[r2SCAN+D3(BJ)] alpha-SnO (P4/nmm): lattice parameter along the a axis = 3.795 Å, c-axis lattice parameter = 4.784 Å, ρ = 6.494 g/cm³, average nearest-neighbour interatomic distance = 2.217 Å, smallest first-neighbour distance of oxygen = 2.217 Å, distance from oxygen to the furthest atom in its first coordination sphere = 2.217 Å [lab value: a = 3.79, c = 4.83 Å (romarchite), density = 6.3 g/cm³]
[HSE06] ZnMg2C3N6 (C2/m), pressure: 16 GPa: lattice parameter along the a axis = 5.318 Å, b = 9.320 Å, c-axis lattice parameter = 4.651 Å, ρ = 3.460 g/cm³, average nearest-neighbour interatomic distance = 1.427 Å
[r2SCAN] Sr4SbTe2Cl (I4/mmm): lattice parameter along the a axis = 6.601 Å, c-axis lattice parameter = 13.37 Å, ρ = 4.348 g/cm³, average nearest-neighbour interatomic distance = 3.276 Å, smallest first-neighbour distance of strontium = 3.234 Å, distance from strontium to the furthest atom in its first coordination sphere = 3.450 Å
[r2SCAN] TaSi2C3 (P3m1): lattice parameter along the a axis = 3.164 Å, c-axis lattice parameter = 8.050 Å, ρ = 6.500 g/cm³, average nearest-neighbour interatomic distance = 1.931 Å
[r2SCAN] GaZn2AgSe4 (I-42m): lattice parameter along the a axis = 5.824 Å, c-axis lattice parameter = 11.21 Å, ρ = 5.452 g/cm³, average nearest-neighbour interatomic distance = 2.454 Å [lab value: a = 5.724, c = 11.337 Å (polycrystal, powder X-ray diffraction)]
[r2SCAN] Ga2Ru (Fddd), +2% biaxial strain parallel to (100): lattice parameter along the a axis = 4.666 Å, b = 8.350 Å, c-axis lattice parameter = 8.855 Å, ρ = 9.261 g/cm³, average nearest-neighbour interatomic distance = 2.593 Å, smallest first-neighbour distance of ruthenium = 2.593 Å [lab value: Ga2Ru (orthorhombic TiSi2 type, Fddd): a = 8.19, c = 8.712 Å (ceramic, powder XRD, on the paper's own axes)]
[r2SCAN] Ag2Y3La (P4/mmm): lattice parameter along the a axis = 3.625 Å, c-axis lattice parameter = 12.69 Å, ρ = 6.185 g/cm³, average nearest-neighbour interatomic distance = 3.205 Å
[r2SCAN+D3(BJ)] Pt2Ta2HfS10 (C2/m), -0.75% biaxial strain parallel to (100): lattice parameter along the a axis = 13.17 Å, b = 3.453 Å, c-axis lattice parameter = 13.16 Å, ρ = 6.955 g/cm³, average nearest-neighbour interatomic distance = 2.409 Å, smallest first-neighbour distance of platinum = 2.368 Å